Simulation summary

Ir3Pt4Cu2 (space group P-3m1)
functional: r²SCAN+rVV10
calculated band gap: 0.00 eV

SnHPO3·H2O (space group P1)
functional: r²SCAN+rVV10
calculated band gap: 4.48 eV

tetragonal lead titanium oxide, temperature: 300, bands: hse06, carriers: holes, doping: 19
functional: AMSET (r²SCAN's bands fitted to HSE06's, with spin-orbit coupling)
mobility of holes at 300 K by AMSET: 48 cm²/(V s)
mobility of holes at 300 K by AMSET along the second-best axis: 59 cm²/(V s)
share of polar phonons in the pure crystal's scattering of holes at 300 K: 71 %
rate at which polar phonons scatter holes in the pure crystal at 300 K: 43.2 per ps
mobility with 10¹⁹ holes per cm³ at 300 K by AMSET: 81 cm²/(V s)
conductivity with 10¹⁹ holes per cm³ at 300 K by AMSET: 130 S/cm

CsTlSe (space group P63mc)
functional: r²SCAN, of the electrons alone, at long wavelengths
refractive index: 2.332
birefringence: 0.235

zircon-type ScVO4 (space group I41/amd)
functional: r²SCAN+rVV10
remark: without LO-TO splitting
highest zone-center phonon: 945 cm-1
observed: highest zone-centre phonon 914.2 cm⁻¹ (powder, Raman)

BaSrTe2S6 (space group R3)
functional: r²SCAN, static, by perturbation theory
powder's static d: 64.97 pm/V
largest static d for like polarisations: 83.87 pm/V

MgPd6PbB (space group P4/nmm)
functional: a learned potential, Reuss's bound at 300 K, on a structure that the potential relaxed and DFT didn't
Reuss bulk modulus at 300 K by a learned potential: 150.3 GPa

Ca3Cu8Sn4 (space group P63mc)
functional: r²SCAN
volume: 18.3 Å³/atom

CuBO2 (space group I-42d)
functional: r²SCAN
volume: 8.0 Å³/atom

TiWP2 (space group P63/mmc)
functional: PBEsol
calculated band gap: 0.00 eV

Rb4Ta3SbO12 (space group C2)
functional: r²SCAN
density: 5.97 g/cm³
energy above competing phases: 1 meV/atom
cohesive energy: 5.75 eV/atom

NaCuTa2N4 (space group P-3m1)
functional: r²SCAN
volume: 12.1 Å³/atom

Cs2Ta3TcO12 (space group R3m)
functional: BEEF-vdW
calculated least direct gap: 1.34 eV

AcPdSn (space group Imm2)
functional: r²SCAN
magnetic moment: 0.00 μB/atom

NaZnP (space group P4/nmm)
functional: HSE06
calculated least direct gap: 1.79 eV

LaTiN2 (space group R-3m)
functional: r²SCAN+rVV10
volume: 12.9 Å³/atom